Q: What does DFT-PBEsol give for ordered In0.75Al0.25As (Cm, no. 8)?
A: The volume is 26.7 Å³ per atom.

Task: estimate the r²SCAN+rVV10 result for wurtzite InSb (-1.5% biaxial strain in the (0001) plane).
Answer: volume 34.0 Å³ per atom
Experiment gives unstrained InSb (F-43m) a volume of 33.98 Å³/atom (diffraction).

Task: estimate the PET-OMat-S (machine-learned potential) result for GeSi2N4 (Pm) (-3% biaxial strain in the (100) plane).
Answer: volume 10.9 Å³ per atom

Task: estimate the DFT-r2SCAN result for A15 Ti3Hg (Pm-3n).
Answer: volume 17.3 Å³ per atom
In the lab, Ti3Hg (Pm-3n) shows a volume of 17.44 Å³/atom (diffraction).

Q: What does DFT-PBEsol give for FeSb2 (I4/mcm) (+1% uniaxial strain along [001])?
A: The volume is 18.7 Å³ per atom.
Experiment gives unstrained FeSb2 (Pnnm) a volume of 20.32 Å³/atom (diffraction).

Q: What does PBE+D3 give for Si3C5 (P-43m, no. 215) (-1.5% biaxial strain in the (001) plane)?
A: The volume is 9.0 Å³ per atom.

Q: What does DFT (LDA) give for Sn3ZrS8 (R-3m, no. 166)?
A: The volume is 22.2 Å³ per atom.

Q: What does DFT (LDA) give for Ge2Sc2Te5 (P-3m1, no. 164)?
A: The volume is 27.1 Å³ per atom.

Q: What does DFT-PBE give for Si2GeSn (P3m1) (at 2 GPa)?
A: The volume is 24.1 Å³ per atom.

Task: estimate the MACE-MPA-0 (machine-learned potential) result for RuRhCo8 (P3m1) (-1% uniaxial strain along [11-20]).
Answer: volume 11.7 Å³ per atom

Task: estimate the DFT-PBE result for L10 GaTi (+1.2% biaxial strain in the (001) plane).
Answer: volume 16.0 Å³ per atom

Task: estimate the DFT-r2SCAN result for chalcopyrite SnCdSb2.
Answer: volume 35.0 Å³ per atom

Task: estimate the DFT-PBEsol result for SnGe6C (P3m1) (+3% uniaxial strain along [0001]).
Answer: volume 21.6 Å³ per atom

Task: estimate the SevenNet-l3i5 (machine-learned potential) result for NbCrCN (P3m1) (+3% biaxial strain in the (11-20) plane).
Answer: volume 10.4 Å³ per atom

Q: What does SevenNet-0+D3(BJ) (machine-learned potential) give for Ti2ZrPb3O9 (Pmm2, no. 25)?
A: The volume is 13.7 Å³ per atom.

Task: estimate the MACE-MPA-0 (machine-learned potential) result for GaAlIn6S8 (Amm2, no. 38) (+1.2% biaxial strain in the (010) plane).
Answer: volume 27.2 Å³ per atom

Task: estimate the PBE+D3(BJ) result for ScAsSe2Te (R3m).
Answer: volume 24.0 Å³ per atom

Q: What does MEAM (force field) give for Mn2CoNi (P2/m) (-2.4% biaxial strain in the (001) plane)?
A: The volume is 11.3 Å³ per atom.

Task: estimate the DFT-PBEsol result for Co5Fe3 (Amm2, no. 38) (-2.4% biaxial strain in the (001) plane).
Answer: volume 10.5 Å³ per atom

Q: What does revPBE+D3 give for ordered Mg0.5Zn0.5O (P3m1, no. 156)?
A: The volume is 12.3 Å³ per atom.

Q: What does PW91 give for Sr2BiTaO6 (P4/mmm)?
A: The volume is 15.8 Å³ per atom.

Task: estimate the CHGNet 0.3.0 (machine-learned potential) result for VTi3Si8 (C222, no. 21) (+2% biaxial strain in the (001) plane).
Answer: volume 14.0 Å³ per atom

Task: estimate the PET-OMat-S+D3(BJ) (machine-learned potential) result for ordered Hf0.5Zr0.5Se2 (I-4m2, no. 119) (-1.5% uniaxial strain along [001]).
Answer: volume 24.9 Å³ per atom

Task: estimate the DFT-r2SCAN result for La2GeSiO7 (Cm).
Answer: volume 15.3 Å³ per atom